DFT results

monoclinic KMgCuS2 [No. 13], neutral vacancy on the copper sublattice (V_Cu), calculated in a cell of 40 atoms; RS-DDH (remark: doubtful); computed widest band gap in the vicinity of the Fermi level: 2.391 eV
CsLiHgTe2 [I-4m2], Zn substituting for Li, 1 in 5; PBEsol; computed widest band gap in the vicinity of the Fermi level: 0.588 eV; computed gap between the highest occupied and lowest unoccupied levels: 0.000 eV
rhombohedral NaAgF6 [No. 148]; vdW-DF-C09; computed widest band gap in the vicinity of the Fermi level: 1.398 eV; computed gap between the highest occupied and lowest unoccupied levels: 1.398 eV
zircon ScVO4; HSE06; computed widest band gap in the vicinity of the Fermi level: 4.135 eV; computed gap between the highest occupied and lowest unoccupied levels: 4.135 eV; vs measured: optical gap 3.49 eV (77 K, lowest band of the luminescence excitation spectrum)